Q: What does BEEF-vdW give for hexagonal CuTlSe in P63/mmc, No. 194?
A: The Poisson's ratio (Hill average) is 0.300, the longitudinal speed of sound in a polycrystal is 2.829 km/s, the transverse speed of sound in a polycrystal is 1.513 km/s and the elastic Debye temperature is 170.8 K.

Task: estimate the DFT-r2SCAN result for cubic Ir7Zr in Fm-3m, No. 225.
Answer: Poisson's ratio (Hill average) 0.255, longitudinal speed of sound in a polycrystal 5.425 km/s, transverse speed of sound in a polycrystal 3.111 km/s and elastic Debye temperature 418.4 K

Q: What does DFT-PBEsol give for cubic B4SbAs3 in P-43m, No. 215?
A: The Poisson's ratio (Hill average) is 0.162, the Vickers hardness (empirical estimate) is 17.03 GPa, the longitudinal speed of sound in a polycrystal is 7.120 km/s, the transverse speed of sound in a polycrystal is 4.523 km/s and the elastic Debye temperature is 604.8 K.

Task: estimate the DFT-r2SCAN result for cubic Ga2Al2PAs3 in F-43m, No. 216.
Answer: Poisson's ratio (Hill average) 0.243, Vickers hardness (empirical estimate) 7.330 GPa, longitudinal speed of sound in a polycrystal 5.832 km/s, transverse speed of sound in a polycrystal 3.398 km/s and elastic Debye temperature 399.4 K

Task: estimate the DFT-PBEsol result for tetragonal GaPt2Fe in P4/mmm, No. 123.
Answer: Poisson's ratio (Hill average) 0.348, longitudinal speed of sound in a polycrystal 4.548 km/s, transverse speed of sound in a polycrystal 2.195 km/s and elastic Debye temperature 305.0 K

Task: estimate the DFT-r2SCAN result for antifluorite SnMg2 in Fm-3m, No. 225.
Answer: Poisson's ratio (Hill average) 0.191, longitudinal speed of sound in a polycrystal 5.131 km/s, transverse speed of sound in a polycrystal 3.172 km/s and elastic Debye temperature 353.3 K
When it is measured, the Debye temperature is 340 K (from elastic constants, from measured elastic constants).

Task: estimate the DFT-r2SCAN result for cubic Al2Y6O in Fm-3m, No. 225.
Answer: Poisson's ratio (Hill average) 0.247, longitudinal speed of sound in a polycrystal 5.092 km/s, transverse speed of sound in a polycrystal 2.952 km/s and elastic Debye temperature 336.7 K

Q: What does DFT-PBEsol give for Hf3AuN in Pm-3m?
A: The Poisson's ratio (Hill average) is 0.291, the longitudinal speed of sound in a polycrystal is 4.585 km/s, the transverse speed of sound in a polycrystal is 2.489 km/s and the elastic Debye temperature is 324.8 K.

Task: estimate the DFT-PBEsol result for rhombohedral BaP2HfO6 in R-3m, No. 166 (on the lattice of BaB2HfO6).
Answer: Poisson's ratio (Hill average) 0.354, longitudinal speed of sound in a polycrystal 5.092 km/s, transverse speed of sound in a polycrystal 2.421 km/s and elastic Debye temperature 346.7 K

Q: What does DFT-PBEsol give for cubic CdSr2SeO6 in Fm-3m, No. 225?
A: The Poisson's ratio (Hill average) is 0.316, the longitudinal speed of sound in a polycrystal is 5.933 km/s, the transverse speed of sound in a polycrystal is 3.075 km/s and the elastic Debye temperature is 439.5 K.

Q: What does DFT-PBEsol give for RbIF in I4/mmm (remark: doubtful: two programs disagree under PBEsol)?
A: The Poisson's ratio (Hill average) is 0.367.

Task: estimate the DFT-HSE06 result for cubic MnCrW2 in Fm-3m, No. 225.
Answer: Poisson's ratio (Hill average) 0.282, longitudinal speed of sound in a polycrystal 5.970 km/s, transverse speed of sound in a polycrystal 3.291 km/s and elastic Debye temperature 460.3 K

Q: What does vdW-DF2 give for rocksalt NaCl in Fm-3m, No. 225?
A: The Poisson's ratio (Hill average) is 0.246, the longitudinal speed of sound in a polycrystal is 5.062 km/s, the transverse speed of sound in a polycrystal is 2.939 km/s and the elastic Debye temperature is 340.9 K.
Experiment gives NaCl (Fm-3m) a Poisson's ratio of 0.25 (298 K), a longitudinal speed of sound of 4.5 km/s (halite, isotropic polycrystal average), a transverse speed of sound of 2.63 km/s (halite, isotropic polycrystalline average) and a Debye temperature of 281 K (representative value).

Task: estimate the DFT-PBEsol result for KHgBr3 in Pm-3m.
Answer: Poisson's ratio (Hill average) 0.370, longitudinal speed of sound in a polycrystal 2.888 km/s, transverse speed of sound in a polycrystal 1.312 km/s and elastic Debye temperature 136.9 K

Task: estimate the rVV10 result for C16H8Br2As2O2 in P21/c.
Answer: Poisson's ratio (Hill average) 0.315

Task: estimate the DFT-PBEsol result for orthorhombic FeMnSr3O7 in Cmmm, No. 65.
Answer: Poisson's ratio (Hill average) 0.261, longitudinal speed of sound in a polycrystal 6.699 km/s, transverse speed of sound in a polycrystal 3.808 km/s and elastic Debye temperature 551.3 K